First-principles data

PBE+U gives Co₃AsO₇ in R3m a mean atomic volume of 11.9 Å³ per atom.

AM05 gives Al₁₀MoNi in P312 a mean atomic volume of 14.8 Å³ per atom.

CHGNet 0.3.0 (machine-learned potential) gives Ta₂LiKO₆ in R3 a mean atomic volume of 12.9 Å³ per atom.

PET-OMAD-S (machine-learned potential) predicts that Ga3AlN3As in P3m1 has a mean atomic volume of 13.5 Å³ per atom.

GGA-PBE gives NiAgSb₂ in P3̄m1 a mean atomic volume of 21.1 Å³ per atom.

PET-OMAD-S (machine-learned potential) gives AlGaSb₂ in R3m a mean atomic volume of 28.8 Å³ per atom.

MACE-MPA-0 (machine-learned potential) gives Ge₂SnTiO₆ in R3m a mean atomic volume of 13.4 Å³ per atom.

PBE+D3(BJ) predicts that InBPSb in R3m (at 6 GPa) has a mean atomic volume of 20.4 Å³ per atom.

GGA-PBE predicts that V₂Ti₂ZrN₅ in Immm ((001) plane strained biaxially by +1%) has a mean atomic volume of 10.0 Å³ per atom.

PBE+D3(BJ) predicts that ReWS₃Se in P3m1 has a mean atomic volume of 18.0 Å³ per atom.

GGA-PBEsol predicts that AlGaPAs in P3m1 ((0001) plane strained biaxially by +0.5%) has a mean atomic volume of 21.7 Å³ per atom.

SevenNet-0 (machine-learned potential) gives Hf2ZrTiN4 in R3m (+1.5% uniaxial strain along [11-20]) a mean atomic volume of 11.4 Å³ per atom.

SevenNet-0 (machine-learned potential) gives AlBNSb in Cm (uniaxial [010] strain of -2.25%) a mean atomic volume of 16.2 Å³ per atom.

SevenNet-0 (machine-learned potential) predicts that Fe₄SrKAs₄ in C2/m (uniaxial [001] strain of +1%) has a mean atomic volume of 19.2 Å³ per atom.

PET-OMAD-S (machine-learned potential) predicts that Al₂InGaN₄ in P2/m has a mean atomic volume of 9.7 Å³ per atom.

PET-MAD-S 1.6 (machine-learned potential) predicts that marcasite FeTe2 in Pnnm has a mean atomic volume of 21.2 Å³ per atom. When FeTe2 (Pnnm) is measured, the volume is 21.44 Å³/atom (diffraction).

SevenNet-l3i5 (machine-learned potential) predicts that AlIn₂ScO₆ in R3 has a mean atomic volume of 11.7 Å³ per atom.

SCAN gives KCdI2Br in P4/mmm a mean atomic volume of 38.4 Å³ per atom.

PW91 gives cubic perovskite MoCaO₃ in Pm3̄m a mean atomic volume of 12.4 Å³ per atom. As measured, MoCaO3 (Pnma) has a volume of 11.84 Å³/atom (diffraction).

rev-vdW-DF2 gives SnGeSe₂ in Pmc2₁ ((001) plane strained biaxially by -0.75%) a mean atomic volume of 25.0 Å³ per atom.

GGA-PBE predicts that NbLaO₄ in P4̄m2 has a mean atomic volume of 12.9 Å³ per atom. When NbLaO4 (C2/c) is measured, the volume is 13.95 Å³/atom (diffraction).

GGA-PBE predicts that BiMg₂Br in R3̄m has a mean atomic volume of 28.4 Å³ per atom.

GGA-PBEsol predicts that In₄Sb₃I₃ in P2/m ((001) plane strained biaxially by -0.75%) has a mean atomic volume of 32.8 Å³ per atom.

GGA-PBE predicts that B2 GaCo in Pm-3m has a mean atomic volume of 12.0 Å³ per atom. When it is measured, the volume is 11.92 Å³/atom (diffraction).